{"compound": "Rb2KAu3Bi2", "space_group": "R-3m", "system": "+3% shear, axes [0001] and [11-20]", "method": "TPSSh", "calculated band-gap energy [eV]": 1.4}
{"compound": "wolframite-type ScTaO4", "system": "uniaxial strain ∥ [010]: -1.2%", "method": "DFT-r2SCAN", "calculated band-gap energy [eV]": 4.6}
{"compound": "Hf2SnSSe5", "space_group": "P3m1", "method": "GW (G0W0 from HSE06)", "calculated band-gap energy [eV]": 1.3}
{"compound": "Sn3PbO8", "space_group": "Pm", "system": "+2% equibiaxial strain in (001)", "method": "CAM-B3LYP", "calculated band-gap energy [eV]": 4.5}
{"compound": "Ag2CrO2", "space_group": "P-3m1", "system": "all spins aligned parallel", "method": "HSE12s", "calculated band-gap energy [eV]": 0.0}
{"compound": "VGaO2", "space_group": "R-3m", "method": "AM05", "calculated band-gap energy [eV]": 0.0}
{"compound": "BeO", "space_group": "Fm-3m", "method": "DFT-r2SCAN", "calculated band-gap energy [eV]": 9.4, "experimental value": "BeO (wurtzite, P63mc): band gap = 10.6 eV"}
{"compound": "Sb2B3N5", "space_group": "I-4m2", "system": "in the Al2B3N5 lattice", "method": "SCAN+rVV10", "calculated band-gap energy [eV]": 0.0}
{"compound": "lapieite (CuNiSbS3)", "system": "+1% (001) biaxial strain, out-of-plane dimension fixed", "method": "DFT-HSE06", "calculated band-gap energy [eV]": 1.5}
{"compound": "Mn3Pt", "space_group": "Pm-3n", "method": "WC", "remark": "not the ground state", "calculated band-gap energy [eV]": 0.0, "experimental value": "Mn3Pt (cubic L1_2, Pm-3m): band gap = 0 eV (metallic, no gap)"}
{"compound": "Ag3CuY4Te8", "space_group": "P-4", "method": "DFT-HSE06", "calculated band-gap energy [eV]": 2.3}
{"compound": "In7GaSe4S4", "space_group": "P3m1", "system": "uniaxial strain ∥ [0001]: -0.75%", "method": "r2SCAN+D4", "calculated band-gap energy [eV]": 1.0}
{"compound": "SnSe2", "space_group": "R-3m", "system": "uniaxial strain ∥ [11-20]: +1%", "method": "HSE06+D3", "calculated band-gap energy [eV]": 1.1, "experimental value": "unstrained SnSe2 (1T layered hexagonal (trigonal), P-3m1): band gap = 1.0 eV (optical absorption)"}
{"compound": "Ni3PtPd3Al", "space_group": "C2/c", "method": "DFT-HSE06", "calculated band-gap energy [eV]": 0.0}
{"compound": "Mg7S2Se2Te3", "space_group": "R3m", "method": "DFT-HSE06", "calculated band-gap energy [eV]": 2.4}
{"compound": "Ta2Te9", "space_group": "C2/c", "method": "HSE03", "calculated band-gap energy [eV]": 0.6}